Computed values

formula  space group  case  theory  remark  result  expt.
InGaS2  P63mc  nanosheet, layer number N = 1  r²SCAN+D3(BJ)  -  average electron effective mass 0.23 mₑ  -
YIr2P2  P4/nmm  -  LDA  -  density of states within about 0.2 eV of the Fermi energy 0.383 states/eV per atom  -
Sn4Ge6S2Te7Se  Pm  -  PBEsol  -  median photon energy of the optical transitions 1.477 eV; energy of mixing ΔE_mix (reference states: Sn2Ge3SSe4 and Sn2Ge3STe4, both in space group R3m) 6.570 meV atom⁻¹  -
Hf2WSi3C6  P3m1  B on the Si site (BSi) (site 2 of 3), 1 out of 9  r2SCAN  -  density of states within about 0.4 eV of the Fermi energy 0.199 states/eV per atom  -
NiAuSn4  P21/c  (010) surface, 12.7 Å film  HSE06  -  density of states within about 0.2 eV of the Fermi energy 0.407 states/eV per atom  -
LiBaGaP2  C2/m  (110) surface, 7.6 Å film  vdW-DF-C09  -  theoretical minimum vertical band gap 1.184 eV  -
LaPt2Ge  Pnma  (001)-oriented surface, thickness t = 8.8 Å  r²SCAN+SOC  -  work function Φ 3.31 eV  -
La4Co2PdAuC2  I4/mmm  -  mBEEF  -  E_form -0.49 eV per atom  -
LaAuSn  P63mc  -  PBEsol  -  lattice parameter a 4.752 Å; c 7.746 Å; crystal density 9.967 g/cm³; average nearest-neighbour interatomic distance 2.921 Å; separation of the closest pair of atoms 2.819 Å  a = 4.738, c = 7.863 Å (LiGaGe-type hexagonal, single crystal, 296 K, single-crystal XRD)
PuOCl  P4/nmm  (100)-oriented surface, thickness t = 9.8 Å  r2SCAN  doubtful: it includes the strain energy of another functional's geometry  surface energy per unit area 0.81 J/m^2  -
Ga4AlP4As  I-4m2  -  r2SCAN  -  atomic volume 20.8 A^3/atom  -
HfPt2S2Se4  C2/m  sheet, 2 layers  rev-vdW-DF2  -  direction-averaged hole mass mh (harmonic mean) 1.625 mₑ  -
Cs2RuCl6  Fm-3m  (110) surface, 3.6 Å film  PBEsol+SOC  -  total magnetic moment per atom 0.22 Bohr magnetons per atom  -
BaSrTe2  R-3m  neutral Ba self-interstitial (Ba_i), 28-atom simulation cell  r2SCAN  -  maximum host-atom displacement Δr_max 2.880 Å  -
MAX-phase V2CGe  -  -  HSE06  -  density of states within about 0.2 eV of the Fermi energy 0.417 states/eV per atom  -
PtAu3  P4/mmm  (110) surface, 8.1 Å film  HSE06  -  work function Φ 5.21 eV  -
Cs2SbOF5  I4mm  Rb on the Cs site (RbCs), 1 out of 8  OFR2  doubtful: it includes the strain energy of another functional's geometry  substitution energy E_sub 0.17 eV  -
BaPd2Sn2  P4/nmm  (100) surface, 7.1 Å film  HSE06  -  work function Φ 3.48 eV  -
VAl4O7  Cmcm  -  r²SCAN+D3(BJ)  -  theoretical widest gap in the density of states around EF 0.808 eV; theoretical gap between the highest occupied and lowest unoccupied levels 0.808 eV  -
Ba4SiGeO8  Pm  -  LDA  doubtful: it includes the strain energy of another functional's geometry  energy of mixing ΔE_mix (reference states: Ba2SiO4 and Ba2GeO4, both in space group P21/m) 6.586 meV atom⁻¹  -
Ti8Al2CN3O2  Cm  -  HSE06  doubtful: it includes the strain energy of another functional's geometry  E_form -1.65 eV per atom  -
Ga2Se2Te  I41md  In substituting for Ga, 1 in 12  HSE06  -  theoretical widest gap in the density of states around EF 2.567 eV; theoretical gap between the highest occupied and lowest unoccupied levels 2.567 eV  -
Y2Pt3CuGa4  C222  Hf on the Y site (HfY), 1 out of 6  HSE06  doubtful: the cells may differ in a second way, such as a distortion that only some of them made, so their differences needn't come from the stated change  density of states within about 0.4 eV of the Fermi energy 0.403 states/eV per atom  -
Zr2InN  P63/mmc  C substituting for N, 1 in 8  LDA  doubtful: it includes the strain energy of another functional's geometry  substitution energy E_sub 2.19 eV  -
MnAu2Ag6  C2/m  (100)-oriented surface, thickness t = 11.7 Å  HLE17  -  work function Φ 4.40 eV  -
Sc3Si5  P31m  -  vdW-DF-C09  -  density of states within about 0.4 eV of the Fermi energy 0.366 states/eV per atom  -
KZn2BO3Br2  R32  neutral B vacancy, 36-atom cell  r2SCAN  -  net spin magnetic moment per cell 3 μ_B; maximum site-projected spin moment 0.786 μ_B  -
Sb2SSeTe  -  neutral vacant Se site (VSe) in a sheet, 20-atom cell, chemical potentials of the pure elements  PBEsol  -  formation enthalpy 1.47 eV  -
Ti6MnP2  P-62m  (10-10)-oriented surface, thickness t = 11.7 Å  PBEsol  -  work function Φ 3.78 eV  -
HfZrV4  F-43m  neutral vanadium antisite on the Zr site, 24-atom simulation cell  rVV10  -  density of states within about 0.4 eV of the Fermi energy 1.894 states/eV per atom  -
BiO2  C2/c  (001)-oriented surface, thickness t = 6.6 Å  vdW-DF2  doubtful: it includes the strain energy of another functional's geometry  surface energy per unit area 0.89 J/m^2  -
Zn4CdS4Se  I-4  -  SevenNet-0+D3(BJ) (machine-learned potential)  -  elastic-constant Debye temperature TD 280.8 K  -